{"formula": "Ba2HfS4", "sg": "P21/m", "case": "Cl substituting for S (site 1 of 3), 1 in 16", "xc": "r²SCAN", "length of lattice vector a [angstrom]": 7.291, "b-axis lattice constant [angstrom]": 7.048, "lattice parameter c [angstrom]": 8.764, "average distance from the dopant site to its nearest neighbor [angstrom]": 2.466, "lattice volume change on a per-atom basis [%]": -0.296}
{"formula": "GaAl2N3(100) surface", "sg": "C2/m", "case": "18.5 Å thick film", "xc": "HSEsol", "calculated band-gap energy [eV]": 3.1, "experimental value": "GaAl2N3 (alloy, P63mc): band gap 4.87 eV (film, optical transmittance and reflectance)"}
{"formula": "HfO", "sg": "P-62m", "xc": "PBEsol+SOC", "D(E) averaged from about 0.4 eV below to about 0.4 eV above EF [states/eV per atom]": 0.062}
{"formula": "D019 WIr3", "sg": "P6_3/mmc", "xc": "optPBE-vdW", "D(E) averaged from about 0.4 eV below to about 0.4 eV above EF [states/eV per atom]": 0.617}
{"formula": "SrIr", "sg": "Pnma", "xc": "GGA-PBEsol", "atomic volume [Å3/atom]": 27}
{"formula": "Pb4AsI5", "sg": "C2/m", "xc": "r²SCAN", "harmonic mean of the directional hole effective masses [m0]": 0.254}
{"formula": "SrAgBiSe3", "sg": "P2_1/m", "case": "antimony on the bismuth site (Sb_Bi), sublattice concentration 1/4", "xc": "HSE", "substitution energy E_sub [eV]": 0.5}
{"formula": "CuBi", "sg": "Pmma", "case": "atomically thin sheet, 2 monolayers", "xc": "r2SCAN+D3(BJ)", "remark": "doubtful", "D(E) averaged from about 0.2 eV below to about 0.2 eV above EF [states/eV per atom]": 0.251}
{"formula": "Ag2HgGeSe4(100) surface", "sg": "I-42m", "case": "8.8 Å thick film", "xc": "HISS+SOC", "calculated smallest direct gap [eV]": 1.250}
{"formula": "WSnS3Te", "sg": "Imm2", "xc": "PET-OMAD-S (machine-learned potential)", "min. optical phonon freq. at Γ (imag. as negative) [cm-1]": 45.56}
{"formula": "In3Ga2ScN6", "sg": "Pmm2", "xc": "GGA-PBEsol", "electron effective mass m* [m0]": 0.14}
{"formula": "Ca2Fe2P2CN", "sg": "Imma", "xc": "GGA-PBEsol", "E_form [eV atom⁻¹]": -0.7}
{"formula": "Sc3IrO", "sg": "Cmcm", "case": "neutral iridium on the scandium site (Ir_Sc) (15-fold site), 30 atoms per supercell", "xc": "HSE", "D(E) averaged from about 0.4 eV below to about 0.4 eV above EF [states/eV per atom]": 0.483}
{"formula": "WMo2S3Te3", "sg": "Cm", "case": "atomically thin sheet, 1 monolayer", "xc": "HISS", "calculated band-gap energy [eV]": 1.6}
{"formula": "Ti2Nb3Ru5", "case": "(100)-oriented film, roughly 13 Å in thickness, a {211} face of the cubic parent, outermost ruthenium substituted with cobalt", "xc": "HSE", "D(E) averaged from about 0.2 eV below to about 0.2 eV above EF [states/eV per atom]": 0.407}
{"formula": "MgZn3S2Se2", "sg": "P3m1", "case": "tellurium on the sulfur site (Te_S) (site 2 of 4), sublattice concentration 1/12", "xc": "DSH", "calculated max. energy gap near EF [eV]": 3.159, "calculated E_LUMO − E_HOMO [eV]": 3.159}